Calculated properties

Crystal, Space group, Case, Method, Result, lab value
InGaAl4N6, P3m1, -, DFT-r2SCAN, a-axis length 3.182 Å; length of lattice vector c 15.57 Å; density 4.579 g/cm3; average nearest-neighbor distance 1.911 Å, -
K₄CdAs₂, "R3̄m, no. 166", external pressure of 2 GPa, DFT-r2SCAN, a-axis length 5.581 Å; length of lattice vector c 27.10 Å; density 2.854 g/cm3; average nearest-neighbor distance 2.921 Å; shortest center-to-vertex distance in the Cd coordination polyhedron 2.457 Å; d_max from Cd to its first coordination shell 2.457 Å, "K4CdAs2 (R-3m) at ambient pressure: a = 5.797, c = 27.724 Å (diffraction)"
KSe, "Immm, no. 71", -, DFT-r2SCAN, a-axis length 5.002 Å; b 6.589 Å; length of lattice vector c 8.974 Å; density 2.652 g/cm3; average nearest-neighbor distance 2.877 Å, -
CoCu₅, "C2/m, no. 12", -, DFT-r2SCAN, a-axis length 4.400 Å; b 7.570 Å; length of lattice vector c 4.407 Å; density 9.058 g/cm3; average nearest-neighbor distance 2.522 Å; mean interatomic distance between cobalt and its 12 nearest neighbouring atoms 2.535 Å, -
Cd6HgSe3Te4, R3m, -, DFT-r2SCAN, a-axis length 4.514 Å; length of lattice vector c 77.28 Å; density 5.926 g/cm3; average nearest-neighbor distance 2.733 Å, -
Ta₃TiV₂C₆, "P3m1, no. 156", -, DFT-r2SCAN, a-axis length 3.080 Å; length of lattice vector c 14.97 Å; density 10.32 g/cm3; average nearest-neighbor distance 2.164 Å, -
SnGe₂STe₂, "P3m1, no. 156", -, DFT-r2SCAN, a-axis length 4.153 Å; length of lattice vector c 10.98 Å; density 5.580 g/cm3; average nearest-neighbor distance 2.778 Å; shortest center-to-vertex distance in the Ge coordination polyhedron 2.809 Å; d_max from Ge to its first coordination shell 3.287 Å, -
HfTiMoPt, P4mm, -, DFT-r2SCAN, a-axis length 3.258 Å; length of lattice vector c 6.348 Å; density 12.75 g/cm3; average nearest-neighbor distance 2.766 Å, -
PuCl₃, "P6₃/m, no. 176", -, DFT-PBEsol, a-axis length 7.288 Å; length of lattice vector c 4.155 Å; density 6.089 g/cm3; average nearest-neighbor distance 2.835 Å; shortest center-to-vertex distance in the Pu coordination polyhedron 2.835 Å; d_max from Pu to its first coordination shell 2.873 Å, "a = 7.394, c = 4.243 Å (hexagonal), density 5.71 g/cm³ (hexagonal, 298 K)"
Cd2Zn2S3Se, P3m1, -, DFT-r2SCAN, a-axis length 4.003 Å; length of lattice vector c 13.35 Å; density 4.757 g/cm3; average nearest-neighbor distance 2.420 Å, -
BaSi2, P4332, -2% biaxial strain in the (111) plane, DFT-HSE06, a-axis length 6.647 Å; density 4.379 g/cm3; average nearest-neighbor distance 2.708 Å; shortest center-to-vertex distance in the Si coordination polyhedron 2.403 Å; d_max from Si to its first coordination shell 2.440 Å; strain perpendicular to the (111) plane 0.849 %, "unstrained BaSi2 (SrSi2 type, P4332): a = 6.715 Å; unstrained BaSi2 (orthorhombic BaSi2 type, Pnma): density 3.54 g/cm³"
AlSiP, "P3m1, no. 156", -3% biaxial strain parallel to (0001), DFT-r2SCAN, a-axis length 3.744 Å; length of lattice vector c 9.657 Å; density 2.438 g/cm3; average nearest-neighbor distance 2.310 Å; shortest center-to-vertex distance in the Si coordination polyhedron 2.278 Å; d_max from Si to its first coordination shell 2.473 Å, -
β′-MoO3, P21/c, -, DFT-PBEsol, a-axis length 7.259 Å; b 7.648 Å; length of lattice vector c 10.67 Å; density 4.386 g/cm3; average nearest-neighbor distance 1.769 Å; cell angle beta (conventional cell) 132.6 °, "a = 7.425 Å (neutron powder diffraction, on the paper's own axes); MoO3 (orthorhombic, Pnma): density 4.6 g/cm³"
HfSeTe, "P3m1, no. 156", external pressure of 3 GPa, r2SCAN+D3(BJ), a-axis length 3.776 Å; length of lattice vector c 18.75 Å; density 8.288 g/cm3; average nearest-neighbor distance 2.738 Å; shortest center-to-vertex distance in the Hf coordination polyhedron 2.642 Å; d_max from Hf to its first coordination shell 2.854 Å, -
Ba₂ZnIn, "P4/mmm, no. 123", -, DFT-r2SCAN, a-axis length 5.970 Å; length of lattice vector c 4.136 Å; density 5.125 g/cm3; average nearest-neighbor distance 3.631 Å, -
Mg₅ZnO₆, "P6̄m2, no. 187", +1% biaxial strain parallel to (112̄0), DFT-r2SCAN, a-axis length 3.494 Å; length of lattice vector c 12.74 Å; density 3.525 g/cm3; average nearest-neighbor distance 2.006 Å; shortest center-to-vertex distance in the Mg coordination polyhedron 2.006 Å; d_max from Mg to its first coordination shell 2.137 Å, -